DFT results

HfTiN<sub>2</sub> (space group #123) ((001) in-plane biaxial strain of +1%) was studied in PBEsol, where its lowest optical phonon at the zone centre (negative if imaginary) equals 203.0 cm⁻¹. Within PBE, Sc<sub>2</sub>InAlO<sub>6</sub> (space group #146) (R3 chemical order, 77% hetero-pairs) is found to have an energy relative to the R3 order with 54% unlike pairs of 6.787 meV/atom. Within PBEsol, Ca3MgO4 (space group P4/mmm) is found to have a computed smallest direct gap of 3.749 eV. Within r2SCAN, KLaZrTiO<sub>6</sub> (space group #82) (+3% (001) biaxial strain, out-of-plane dimension fixed) is found to have an energy relative to the unstrained cell of 25.76 meV/atom and a mean in-plane stress, positive in tension of 10.31 GPa. h-BN ((0001) in-plane biaxial strain of +1.5%) was studied in LDA (remark: without LO-TO splitting), where its highest zone-center phonon equals 1312 cm⁻¹. As measured, unstrained BN (hexagonal, AA' stacking, P63/mmc) has a highest zone-centre phonon of 1367 cm⁻¹ (infrared spectroscopy). Within PBE, a 2D sheet of NbO<sub>2</sub> (uniaxial ε = +0.8% along the shortest lattice translation) (remark: doubtful: the cells may differ in a second way, such as a distortion that only some of them made, so their differences needn't come from the stated change) is found to have a density of states within about 0.2 eV of the Fermi level of 0.676 states/eV per atom, an energy relative to the unstrained cell of -0.640 meV/atom and a uniaxial stress, positive in tension of 0.671 N/m. Within SCC-DFTB (tight binding), hexagonal diamond (C) (+2% (0001) biaxial strain, out-of-plane dimension fixed) (remark: without LO-TO splitting) is found to have a highest zone-center phonon of 1336 cm⁻¹. Experimentally, unstrained C (diamond, Fd-3m) has a highest zone-centre phonon of 1332 cm⁻¹ (single crystal, T2g, Raman). Within PBE, Ga<sub>2</sub>Al<sub>2</sub>N<sub>3</sub>As (space group #160) is found to have a formation energy of -0.52 eV per atom. MgHfH<sub>3</sub> (space group #63) was studied in PW91, where its density of states within about 0.2 eV of the Fermi level equals 0.240 states/eV per atom. Within PBE+D3(BJ), WMo<sub>3</sub>S<sub>3</sub>Se<sub>5</sub> (space group #156) ((0001) in-plane biaxial strain of +0.8%) is found to have a lattice constant a of 3.254 Å, a lattice constant c of 24.94 Å, a density of 6.988 g/cm³, a mean distance to the nearest neighbour of 2.473 Å, a shortest distance from S to its first shell of neighbours of 2.414 Å and a longest distance from S to its first shell of neighbours of 2.421 Å. Rh<sub>4</sub>Ti<sub>3</sub>Al (space group #229) (same cell size and shape as Ni<sub>4</sub>Ti<sub>3</sub>Al) was studied in PBEsol, where its density of states within about 0.2 eV of the Fermi level equals 1.031 states/eV per atom. Within PBEsol, LuYOsMg (space group F-43m) is found to have a bulk modulus of 96 GPa. NaCl-type HfC was studied in r2SCAN, where its volume equals 12.5 Å³ per atom. β-ZnP<sub>2</sub>O<sub>6</sub> was studied in PET-OMat-S (machine-learned potential), where its volume equals 14.1 Å³ per atom. As measured, ZnP2O6 (Cc) has a volume of 13.17 Å³/atom (293 K, diffraction). V<sub>2</sub>WCrN<sub>2</sub> (space group #99) was studied in PET-OMat-S (machine-learned potential), where its lowest optical phonon at the zone centre (negative if imaginary) equals 133.4 cm⁻¹. Within PBE, Ti<sub>2</sub>Mo<sub>2</sub>SeTe<sub>7</sub> (space group #156) (same cell size and shape as W<sub>2</sub>Mo<sub>2</sub>SeTe<sub>7</sub>) is found to have a computed band gap of 0.00 eV. Within PBEsol, NbMn (space group #65) is found to have a density of 8.758 g/cm³, a mean distance to the nearest neighbour of 2.550 Å, a lattice constant a of 3.108 Å, a lattice constant b of 4.461 Å and a mean distance from the Nb site to its 14 nearest neighbours of 2.809 Å. Within r2SCAN, kagome LuMn<sub>6</sub>Sn<sub>6</sub> ((0001) in-plane biaxial strain of +2%) is found to have a magnetic moment of 1.45 μB per atom. Al<sub>2</sub>SbAs (space group #115) was studied in PBE, where its volume equals 26.8 Å³ per atom. Cd<sub>5</sub>ZnS<sub>3</sub>Se<sub>3</sub> (space group #156) ((0001) in-plane biaxial strain of -0.5%) was studied in HSE06@PBE, where its computed smallest direct gap equals 1.468 eV. Within PET-MAD-S 1.6+D3(BJ) (machine-learned potential), Na<sub>3</sub>LiS<sub>4</sub> (space group #164) ((0001) in-plane biaxial strain of -1.2%) is found to have a volume of 19.5 Å³ per atom. Within optB88-vdW, InGa<sub>3</sub>Se<sub>2</sub>S<sub>2</sub> (space group #156) is found to have a hole mass (harmonic mean over directions) of 0.222 m_e, a shear modulus (Hill average) of 16.97 GPa, a Young's modulus (Hill average) of 43.12 GPa, an elastic constant C11 of 81.21 GPa and an elastic constant C12 of 23.64 GPa. Within optB88-vdW, WSTe (space group R3m) is found to have a volume of 22.2 Å³ per atom. NbTi<sub>2</sub>W<sub>3</sub>N<sub>6</sub> (space group #156) (under 7.5 GPa pressure) was studied in r2SCAN, where its volume equals 9.9 Å³ per atom.